Simulation summary

Within DFT-r2SCAN, IrN2 (space group P21/c) is found to have an effective mass of electrons of 1.48 m_e.
stannite Cu2CdSiTe4 (space group I-42m) (-1.2% biaxial strain in the (110) plane) was studied in DFT-r2SCAN, where its effective mass of electrons equals 0.20 m_e.
Within DFT-PBEsol, rhombohedral silver bismuth disulfide (space group R-3m, no. 166) is found to have an effective mass of electrons of 0.26 m_e.
Within DFT-PBEsol, BeGa2Te4 (space group I-4) is found to have an effective mass of electrons of 0.31 m_e.
Experimentally, MoSe2 (1H monolayer, P63/mmc) has an electron mass of 0.8 m_e (monolayer, temperature dependence of Shubnikov-de Haas oscillation amplitude). Within rev-vdW-DF2, hexagonal molybdenum diselenide (space group P-6m2, no. 187) (at 2 GPa) is found to have an effective mass of electrons of 0.54 m_e.
Within optB88-vdW, Pb3O4 (space group P42/mbc) is found to have an effective mass of electrons of 0.35 m_e.
Within TM, rhombohedral AuF6V (space group R-3, no. 148) is found to have an effective mass of electrons of 3.17 m_e.
KLiInAs (space group R3m) was studied in DFT-r2SCAN (remark: doubtful), where its effective mass of electrons equals 0.34 m_e.
monoclinic C2O6P2Te2 (space group C2/c, no. 15) (at 6 GPa) was studied in r2SCAN+D3(BJ), where its effective mass of electrons equals 0.64 m_e.
Within r2SCAN+D3(BJ), C14H12O8S4 (space group P-1) (+1% uniaxial strain along [001]) (remark: doubtful) is found to have an effective mass of electrons of 3.20 m_e.
In experiments on unstrained Bi2O2Se (I4/mmm), the electron mass is 0.37 m_e (along c). tetragonal bismuth oxyselenide (space group I4/mmm, no. 139) (uniaxial [100] strain of -1.5%) was studied in DFT (LDA) (remark: doubtful: the gap is so narrow that the bands may be inverted), where its effective mass of electrons equals 0.15 m_e.
Within DFT (LDA), monoclinic C10H6O6 (space group C2/c, no. 15) (at 3 GPa) is found to have an effective mass of electrons of 2.47 m_e.